1. ordered In₀.₆Ga₀.₄Bi in R3m, #160: r²SCAN N(E) within ~0.2 eV of E_F 0.077 states/eV per atom
2. Al₃RhRu₂ in Cmmm, #65: SevenNet-l3i5 (machine-learned potential) mean atomic volume 13.5 Å³/atom
3. Ga4BAs3Sb2 in R3m: PET-OMat-S (machine-learned potential) frequency of the lowest Γ-point optical mode (negative values denote imaginary frequencies) 33.67 cm-1
4. AsBiMg₂Sr in P3m1, #156: TASK computed E_g 1.91 eV
5. Cs3RbAu2Sb2 in Pm: EV93 m_e* 0.57 m_0
6. BrINa₄O in I4mm, #107: GGA-PBEsol bulk elastic modulus 24 GPa
7. SrZnO₂ (strontium zinc oxide) in R3̄m, #166: GGA-PBEsol bulk elastic modulus 65 GPa
8. IrPt₂Zn in P4/mmm, #123: SCAN computed E_g 0.00 eV
9. ZnCN2 in R-3m: LDA mean atomic volume 10.1 Å³/atom [expt.: ZnCN2 (I-42d): volume 13.16 Å³/atom (293 K, diffraction)]
10. LiO₆Sc₂Ta in R3, #146: r²SCAN frequency of the lowest Γ-point optical mode (negative values denote imaginary frequencies) 161.9 cm-1
11. IrMgTaZn in F4̄3m, #216: HSE06 second-order elastic constant C44 115.7 GPa, isotropic Poisson ratio (VRH) 0.329, longitudinal wave speed c_L in a polycrystal 4.681 km/s, transverse acoustic velocity v_T in polycrystalline form 2.363 km/s, θ_D from the mean sound velocity 316.3 K
12. AlBiSe in P2₁/m, #11, ε_[010] = -2.4%, uniaxial: r²SCAN+D3(BJ) d_max from Se to its first coordination shell 2.466 angstrom, average strain perpendicular to the loading direction 0.696 %
13. B₄ClF₃Se₄ in Amm2, #38: LDA ΔE_f -1.03 eV/atom
14. HfIr₃ in Pm3̄m, #221, shear strain of +1.5% between the [001] and [110] directions: LDA N(E) within ~0.2 eV of E_F 0.716 states/eV per atom, avg. Fermi velocity v_F 4.964 10⁵ m/s
15. GeK₂MgO₄ in I4̄, #82: SevenNet-l3i5 (machine-learned potential) mean atomic volume 16.2 Å³/atom
16. WVTiC3 in P-6: r²SCAN magnetic moment per atom 0.37 μB/atom
17. MgZn5S6 in P3m1: DD-PBE0+SOC computed E_g 3.74 eV
18. ordered K₀.₂₅Rb₀.₇₅SrBi in I4mm, #107: SevenNet-0+D3(BJ) (machine-learned potential) (remark: doubtful: it relaxed to a cell whose proportions differ from the given one's by over 8%) mean atomic volume 45.3 Å³/atom
19. BaMg₂Zn₂ in C2/m, #12: MACE-MPA-0 (machine-learned potential) ΔE_f -0.14 eV/atom
20. In₂S₂Se₂Sr in Cccm, #66: GGA-PBEsol ΔE_f -1.03 eV/atom
21. 33R-SiC in R3m, +1.5% biaxial strain in the (0001) plane: MEAM (force field) elastic strain energy 8.412 meV/atom, direction-averaged in-plane stress σ_ip (positive for tension) 8.507 GPa
22. Cu₆InMg in P6̄m2, #187: HSE06 mean atomic volume 13.9 Å³/atom
23. SrCaMgSe3 in C2/c: LDA mean atomic volume 24.4 Å³/atom
24. O₆SnTa₂ in C2/c, #15: HSE06 ΔE_f -2.58 eV/atom